Simulation summary

AgMnInTe₃ (P1, triclinic), (100) biaxial strain, ε = -1.5%
functional: r2SCAN
a-axis lattice constant: 4.589 Å
b lattice parameter: 6.348 Å
c-axis length: 7.738 Å
D_calc: 5.577 g/cm³
mean nearest-neighbour distance: 2.728 Å
minimum distance from Ag to its nearest neighbors: 2.760 Å

Rh3Ag2Sb (P-3m1), -2.4% biaxial strain in the (0001) plane
functional: r2SCAN
a-axis lattice constant: 4.362 Å
c-axis length: 5.594 Å
D_calc: 11.64 g/cm³
mean nearest-neighbour distance: 2.647 Å
minimum distance from Ag to its nearest neighbors: 2.644 Å
distance from Ag to its farthest first-shell neighbor: 3.209 Å

La₃AuGa₂ (P4/mmm, tetragonal), (001) biaxial strain, ε = -1.5%
functional: r2SCAN
a-axis lattice constant: 3.644 Å
c-axis length: 12.01 Å
D_calc: 7.843 g/cm³
mean nearest-neighbour distance: 3.249 Å
minimum distance from Ga to its nearest neighbors: 3.235 Å
distance from Ga to its farthest first-shell neighbor: 3.294 Å

GST-124 (R3m, rhombohedral), +1% uniaxial strain parallel to [112̄0]
functional: rVV10
a-axis lattice constant: 4.322 Å
c-axis length: 43.07 Å
D_calc: 5.872 g/cm³
mean nearest-neighbour distance: 3.020 Å
minimum distance from Te to its nearest neighbors: 2.873 Å
distance from Te to its farthest first-shell neighbor: 3.364 Å
expt.: unstrained GeSb2Te4 (stable, layered, R-3m): density 6.467 g/cm³ (calculated from lattice parameters)

Ge₂N₂O (Cmc2₁, orthorhombic), +3% uniaxial strain parallel to [010]
functional: r2SCAN
a-axis lattice constant: 9.263 Å
b lattice parameter: 5.948 Å
c-axis length: 5.114 Å
D_calc: 4.462 g/cm³
mean nearest-neighbour distance: 1.783 Å
minimum distance from O to its nearest neighbors: 1.758 Å
expt.: Ge2N2O (Cmc21): a = 9.312, b = 5.755, c = 5.105 Å (time-of-flight neutron diffraction, on the paper's own axes)

CdHg₂Zn₂Se₅ (R3m, rhombohedral), (0001) biaxial strain, ε = +1.2%
functional: r2SCAN
a-axis lattice constant: 4.254 Å
c-axis length: 51.60 Å
D_calc: 6.401 g/cm³
mean nearest-neighbour distance: 2.557 Å
minimum distance from Se to its nearest neighbors: 2.444 Å
distance from Se to its farthest first-shell neighbor: 2.659 Å

Mg₄Ag₃In (P4/mmm, tetragonal)
functional: r2SCAN
a-axis lattice constant: 4.648 Å
c-axis length: 7.052 Å
D_calc: 5.839 g/cm³
mean nearest-neighbour distance: 2.889 Å

monochlorogermane (Cmc2₁, orthorhombic), external pressure of 3 GPa
functional: HSE06+D3
a-axis lattice constant: 6.586 Å
b lattice parameter: 5.191 Å
c-axis length: 7.851 Å
D_calc: 2.749 g/cm³
mean nearest-neighbour distance: 1.647 Å
minimum distance from H to its nearest neighbors: 1.506 Å

chalcopyrite magnesium silicon diphosphide (I4̄2d, tetragonal), -1.5% uniaxial strain parallel to [001]
functional: r2SCAN
a-axis lattice constant: 5.744 Å
c-axis length: 10.03 Å
D_calc: 2.294 g/cm³
mean nearest-neighbour distance: 2.321 Å
minimum distance from P to its nearest neighbors: 2.247 Å
distance from P to its farthest first-shell neighbor: 2.247 Å
expt.: unstrained MgSiP2 (chalcopyrite, I-42d): a = 5.718 Å (298 K), density 2.3 g/cm³ (298 K, X-ray)

B2 PdCu (Pm3̄m, cubic), (111) biaxial strain, ε = -1.5%
functional: r2SCAN
a-axis lattice constant: 2.962 Å
D_calc: 10.87 g/cm³
mean nearest-neighbour distance: 2.550 Å
minimum distance from Cu to its nearest neighbors: 2.550 Å
distance from Cu to its farthest first-shell neighbor: 2.611 Å
out-of-plane strain ε⊥ for the (111) orientation: 1.168 %
expt.: unstrained PdCu (CsCl type, Pm-3m): a = 2.994 Å

In₃GaAlSb₅ (Cm, monoclinic), external pressure of 4 GPa
functional: HSE06
a-axis lattice constant: 14.63 Å
b lattice parameter: 4.409 Å
c-axis length: 10.80 Å
D_calc: 5.749 g/cm³
mean nearest-neighbour distance: 2.652 Å
⟨dNN⟩ (Sb site, 4-fold coordination): 2.703 Å

ScAgCuIn (F4̄3m, cubic)
functional: r2SCAN
a-axis lattice constant: 6.566 Å
D_calc: 7.771 g/cm³
mean nearest-neighbour distance: 2.843 Å
minimum distance from Sc to its nearest neighbors: 2.843 Å
distance from Sc to its farthest first-shell neighbor: 2.843 Å

PdNb₂S₄Se₂ (C2/m, monoclinic)
functional: r2SCAN+D3(BJ)
a-axis lattice constant: 12.14 Å
b lattice parameter: 3.301 Å
c-axis length: 9.953 Å
D_calc: 5.304 g/cm³
mean nearest-neighbour distance: 2.425 Å
β (conventional cell): 114.8 deg

AlTi₅ (P6̄m2, hexagonal), external pressure of 10 GPa
functional: r2SCAN
a-axis lattice constant: 2.851 Å
c-axis length: 13.53 Å
D_calc: 4.646 g/cm³
mean nearest-neighbour distance: 2.784 Å
⟨dNN⟩ (Al site, 12-fold coordination): 2.818 Å

InSiTe₃ (P3̄1m, trigonal)
functional: HSE06+D3
a-axis lattice constant: 7.050 Å
c-axis length: 7.302 Å
D_calc: 5.555 g/cm³
mean nearest-neighbour distance: 2.561 Å
minimum distance from In to its nearest neighbors: 2.998 Å
distance from In to its farthest first-shell neighbor: 2.998 Å

Na₃NbS₂Se₂ (Fmm2, orthorhombic)
functional: HSE06
a-axis lattice constant: 9.559 Å
b lattice parameter: 11.05 Å
c-axis length: 7.536 Å
D_calc: 3.202 g/cm³
mean nearest-neighbour distance: 2.550 Å